Calculations on Cu3In2 (Fddd) with AM05 yield a DOS near EF (about ±0.2 eV) of 0.318 states/eV per atom.

Calculations on Y5AgIn4 (P4/mmm) with HSE yield a DOS near EF (about ±0.2 eV) of 0.348 states/eV per atom.

With r²SCAN, we obtain for CrMnPt6 (P4/mmm) (ε_biax = +2% in the (110) plane, all other strains zero) a DOS near EF (about ±0.2 eV) of 1.152 states/eV per atom, a spin polarization near the Fermi level of 39.81 %, a maximum spin magnetic moment on a single atom of 4.131 μB and an average in-plane stress (tensile positive) of 9.345 GPa.

Calculations on BaNiBi2 (Cmcm) with r²SCAN yield a DOS near EF (about ±0.2 eV) of 0.367 states/eV per atom.

With optB86b-vdW, we obtain for Zr2C3 (Cmcm) (using the Zr2B3 cell parameters) a DOS near EF (about ±0.2 eV) of 0.283 states/eV per atom.

Calculations on Rh5TlAl4 (P4/mmm) with GGA-PBEsol yield a DOS near EF (about ±0.2 eV) of 0.270 states/eV per atom.

With r²SCAN, we obtain for IrSn2 (C2/m) a DOS near EF (about ±0.2 eV) of 0.398 states/eV per atom.

Calculations on Rh2CuAl4 (R-3m) with r²SCAN yield a DOS near EF (about ±0.2 eV) of 0.265 states/eV per atom.

With TASK, we obtain for Ta2IrAl5 (C2/m) (uniaxial strain ∥ [010]: +1.2%) a DOS near EF (about ±0.2 eV) of 0.432 states/eV per atom.

Calculations on Hg2Mn2SeTe3 (P3m1) with r²SCAN yield a DOS near EF (about ±0.2 eV) of 0.040 states/eV per atom, a spin polarization near the Fermi level of 59.99 % and a maximum spin magnetic moment on a single atom of 4.449 μB.

With WC, we obtain for Co2NiSn (P4/mmm) a DOS near EF (about ±0.2 eV) of 1.323 states/eV per atom, an avg. Fermi velocity vF of 1.520 10⁵ m/s, a spin polarization near the Fermi level of -75.11 % and a maximum spin magnetic moment on a single atom of 1.008 μB.

With AM05, we obtain for VMoNi8 (P4/m) (uniaxial strain ∥ [100]: -1.6%) a DOS near EF (about ±0.2 eV) of 1.193 states/eV per atom.

Calculations on CoRuAgCu (Pmm2) with rMS-RPBEl yield a DOS near EF (about ±0.2 eV) of 0.733 states/eV per atom, an avg. Fermi velocity vF of 3.823 10⁵ m/s, a spin polarization near the Fermi level of -6.09 % and a maximum spin magnetic moment on a single atom of 1.887 μB.

With GGA-PBEsol, we obtain for HfCrAl6 (P4/mmm) a DOS near EF (about ±0.2 eV) of 0.403 states/eV per atom, a spin polarization near the Fermi level of 3.99 %, a maximum spin magnetic moment on a single atom of 1.877 μB, a magnetocrystalline anisotropy K per atom (K > 0 for an easy axis) of 0.041 meV atom⁻¹, a magneto-crystalline anisotropy energy (MAE) per volume (positive values favour an easy axis) of 0.425 MJ/m³ and a μ_orb of the most magnetic element of -0.005 μB.

Calculations on Fe2GaC (P63/mmc) with LDA (remark: not the ground state) yield a DOS near EF (about ±0.2 eV) of 0.987 states/eV per atom, a spin polarization near the Fermi level of -45.13 % and a maximum spin magnetic moment on a single atom of 0.875 μB.

With HSE, we obtain for Y2AuMg (Fm-3m) (ε_biax = +2% in the (111) plane, all other strains zero) a DOS near EF (about ±0.2 eV) of 0.579 states/eV per atom and an avg. Fermi velocity vF of 5.592 10⁵ m/s.

Calculations on PtAgCuAl (Pmmm) (ε_biax = +1.6% in the (001) plane, all other strains zero) with LDA yield a DOS near EF (about ±0.2 eV) of 0.369 states/eV per atom, an avg. Fermi velocity vF of 7.152 10⁵ m/s, a strain energy of 9.044 meV atom⁻¹ and an average in-plane stress (tensile positive) of 6.200 GPa.

With HISS, we obtain for Ni3Co (P63/mmc) (-2.4% biaxial strain parallel to (0001)) (remark: doubtful: the run may have ended in a false, metastable or unconverged electronic or spin state) a DOS near EF (about ±0.2 eV) of 0.392 states/eV per atom, a spin polarization near the Fermi level of -57.24 % and a maximum spin magnetic moment on a single atom of 2.307 μB. In experiments on unstrained Ni3Co (alloy, Fm-3m), the ordered moment is 1.9 μB (for Co, neutron diffuse scattering).

With SCAN+rVV10, we obtain for MgTiFe4 (F-43m) (uniaxial strain ∥ [111]: +1%) (remark: doubtful) a DOS near EF (about ±0.2 eV) of 0.758 states/eV per atom, a spin polarization near the Fermi level of -25.08 % and a maximum spin magnetic moment on a single atom of 2.036 μB.

Calculations on Pt2CoNiGe2 (P-4m2) with v2-sregTM yield a DOS near EF (about ±0.2 eV) of 0.438 states/eV per atom.

With HSE, we obtain for HfTiRuNi (P4mm) a DOS near EF (about ±0.2 eV) of 0.484 states/eV per atom and an avg. Fermi velocity vF of 5.596 10⁵ m/s.

With rVV10, we obtain for Mn2Ga2Se5 (P-3m1) (remark: not the ground state) a DOS near EF (about ±0.2 eV) of 0.276 states/eV per atom, a maximum spin magnetic moment on a single atom of 4.167 μB, a magnetocrystalline anisotropy K per atom (K > 0 for an easy axis) of 0.092 meV atom⁻¹, a magneto-crystalline anisotropy energy (MAE) per volume (positive values favour an easy axis) of 0.620 MJ/m³, a μ_orb of the most magnetic element of 0.019 μB and a Hill shear modulus of 19.02 GPa.

Calculations on Mn3FeNi4 (P2/m) with r²SCAN yield a DOS near EF (about ±0.2 eV) of 0.475 states/eV per atom, a spin polarization near the Fermi level of -49.72 % and a maximum spin magnetic moment on a single atom of 3.682 μB.

Calculations on Zr2PdMn3Al2 (P3m1) with HSE yield a DOS near EF (about ±0.2 eV) of 0.264 states/eV per atom, a spin polarization near the Fermi level of -7.39 % and a maximum spin magnetic moment on a single atom of 4.090 μB.

With r²SCAN, we obtain for Nb5IrGa2 (I4/mmm) a DOS near EF (about ±0.2 eV) of 0.902 states/eV per atom.

Calculations on PbGe8C (R3m) with r2SCAN+rVV10 (remark: doubtful: the k-mesh, or the interpolation on it, may be too coarse) yield a DOS near EF (about ±0.2 eV) of 0.079 states/eV per atom.

Calculations on WC-type niobium mononitride (applied [11-20]–[1-100] shear of +4.5%) with MVS yield a DOS near EF (about ±0.2 eV) of 0.061 states/eV per atom.

Calculations on Sc4Bi3Se (Cmmm) (under an applied pressure of 4.5 GPa) with r²SCAN yield a DOS near EF (about ±0.2 eV) of 0.340 states/eV per atom.

With vdW-DF, we obtain for RuIr (P-3m1) (-3% biaxial strain parallel to (0001)) (remark: doubtful: the average over energy may be far from the value at the Fermi level itself, and can even change the other way) a DOS near EF (about ±0.2 eV) of 0.984 states/eV per atom.

Calculations on HfNbCSi (P-3m1) with GGA-PBEsol yield a DOS near EF (about ±0.2 eV) of 0.359 states/eV per atom.

With mBEEF, we obtain for Fe5Ge (P-3m1) (spin-polarized, FM) a DOS near EF (about ±0.2 eV) of 0.623 states/eV per atom, a spin polarization near the Fermi level of -45.38 % and a maximum spin magnetic moment on a single atom of 2.669 μB.

With r2SCAN+rVV10, we obtain for CsMnO2 (Fd-3m) a DOS near EF (about ±0.2 eV) of 0.278 states/eV per atom, a spin polarization near the Fermi level of 100 % and a maximum spin magnetic moment on a single atom of 3.379 μB.